Computed values

formula; space group; system; expt.; theory; remark; calculated band gap [eV]
Li4CaPbP2H2; C2/m; 2 + 2 superlattice; -; r²SCAN-L; -; 0.00
ZrSnS2Te2; Cm; -; -; HSE06+D3(BJ); -; 0.00
tetragonal Li2RuIrNi2Ga2; P-4m2; m/n superlattice, m = 1, n = 1; -; hybrid DFT (HSE06); -; 0.00
TmPdSb; F-43m; -; band gap = 0.09 eV (single crystal, Arrhenius fit of resistivity); DFT (LDA); -; 0.00
LaYAs2Te2; P21/m; 2 + 2 superlattice; -; MS-PBEl; -; 0.00
rhombohedral CsScO2; R-3m; -; -; HISS; -; 4.29
hexagonal Zr6FeSe2; P-62m; -; -; DFT (r2SCAN); -; 0.00
Ir2SnPb; P-6m2; -; -; DFT (r2SCAN); -; 0.00
rhombohedral NbMoS4; R3m; m/n superlattice, m = 1, n = 1; -; rVV10; -; 0.00
monoclinic Zn4Ga2MgAl; C2/m; m/n superlattice, m = 1, n = 1; -; hybrid DFT (HSE06); -; 0.00
monoclinic SrCaPd2Ga; P2; m/n superlattice, m = 2, n = 2; -; HSEsol; -; 0.00
MgZnO2; P4/mmm; 1 + 1 superlattice; MgZnO2 (alloy, P63mc): band gap = 4.5 eV (film); PBEsol0; -; 4.21
3R-CuAlO2; -; -; -; hybrid DFT (HSE06); -; 3.49
hexagonal HfTi6In; P-6m2; -; -; hybrid DFT (HSE06); -; 0.00
hexagonal KAuAl2O4; P-6m2; m/n superlattice, m = 1, n = 1; -; DFT (r2SCAN); -; 1.34
trigonal Ti3Mn3O; P-31m; m/n superlattice, m = 2, n = 2; -; DFT (PBEsol); -; 0.00
monoclinic Ta2Te2Se3S3; Pm; m/n superlattice, m = 1, n = 1; -; HSE12; -; 0.00
tetragonal SnGeSi6; I-4; m/n superlattice, m = 3, n = 3; -; hybrid DFT (HSE06); -; 0.99
CeSnO4; R-3m; 1 + 1 superlattice; -; TM; -; 1.68
trigonal TaNbS4; P-3m1; m/n superlattice, m = 1, n = 1; -; HSE12s; -; 0.00
tetragonal MoWIrCo; P4/mmm; m/n superlattice, m = 1, n = 1; -; r²SCAN+rVV10; -; 0.00
MnAlB; C2/m; -; -; hybrid DFT (HSE06); -; 0.70
monoclinic TiSnS4; C2/m; -; -; DFT (LDA); -; 0.00
CeSeCl; P4/nmm; -; -; DFT (PBEsol); -; 0.00
monoclinic Hg2ZnCdS4; Cm; m/n superlattice, m = 1, n = 1; -; hybrid DFT (HSE06); -; 1.36
orthorhombic Ge3SSeTe; Imm2; -; -; DFT (r2SCAN); doubtful: the gap is so narrow that the bands may be crossed or inverted; 0.13
hexagonal Ag2AlGaO4; P-6m2; m/n superlattice, m = 2, n = 2; -; TPSSh; -; 1.84
tetragonal CoIn2; I4/mcm; -; -; DFT (r2SCAN); doubtful; 0.00
Cr2HfZrTa2C6; Pmm2; 1 + 1 superlattice; -; DFT (r2SCAN); -; 0.00
orthorhombic Pd4Ag2AlGa; Pmmm; m/n superlattice, m = 2, n = 2; -; hybrid DFT (HSE06); -; 0.00
isoferroplatinum (FePt3); -; -; -; rVV10; not the ground state; 0.00
tetragonal MoW; P4/nmm; m/n superlattice, m = 4, n = 4; -; DFT (r2SCAN); -; 0.00